Computed values

r²SCAN+SOC run on Ag2ZnPbTe4 in I-42m, at 4 gigapascals finished: volume = 30.5 Å³ per atom
SG4 run on Mg2Au2Ga in C2/m finished: density of states within about 0.4 eV of the Fermi level = 0.283 states/eV per atom
HSE06 run on Rb2LiZrOF5 in I4mm finished: formation energy = -3.27 eV per atom
PBEsol+DMFT run on VNi2Zn in P4/mmm finished: largest lasting moment of a d shell in the paramagnet = 0.340 μB, largest instantaneous moment of a d shell = 1.935 μB, mass enhancement of the quasiparticles = 1.418
PET-OMAD-S (machine-learned potential) run on Mg3Y2Sc in P4/mmm finished: formation energy = -0.07 eV per atom
r2SCAN run on NiNb2O6 (nickel niobate) in C2/m (remark: doubtful) finished: mean electron effective mass = 4.66 electron masses
r2SCAN run on LiCuIn2Te2Se2 in Fmm2 finished: hole mass (harmonic mean over directions) = 0.273 m_e, highest zone-centre vibration of the computed cell = 339.3 cm⁻¹, energy of mixing from LiCuIn2Te4 and LiCuIn2Se4 in the I-42m structure = 16.13 meV/atom
r2SCAN run on MgAg4Zn2Ga in P4/mmm finished: density = 8.356 g/cm³, mean distance to the nearest neighbour = 2.763 Å, lattice constant a = 4.336 Å, lattice constant c = 6.936 Å, mean distance from the Ag site to its 12 nearest neighbours = 2.873 Å
vdW-DF3-opt1 run on Ca3ZnN2O in P4/mmm finished: mean electron effective mass = 1.03 electron masses
r²SCAN0 run on Sc2InAlN4 in Cmmm, -3% biaxial strain in the (100) plane finished: theoretical smallest direct gap = 2.847 eV
HSEsol+SOC run on W3Ru in Pm-3n finished: density of states within about 0.2 eV of the Fermi level = 0.832 states/eV per atom
r2SCAN run on La3SnO2 in Fmmm finished: lattice constant a = 6.822 Å, lattice constant b = 6.826 Å, lattice constant c = 12.24 Å, density = 6.610 g/cm³, mean distance to the nearest neighbour = 2.605 Å, mean distance from Sn to its 22 nearest neighbours = 3.894 Å
r2SCAN run on RbK2Bi in Fm-3m finished: formation energy = -0.51 eV per atom
LDA run on β-gallium selenide, +1.5% strain applied along the [1-100] axis finished: theoretical smallest direct gap = 0.674 eV [observed: unstrained GaSe (P63/mmc): smallest direct gap = 1.97 eV (powder, diffuse reflectance)]
r2SCAN run on Hf4RhIn in P4/mmm finished: resistivity at 300 K = 33.3 μΩ cm
mBEEF run on ZrTe2 (zirconium ditelluride) in Fd-3m finished: volume = 33.1 Å³ per atom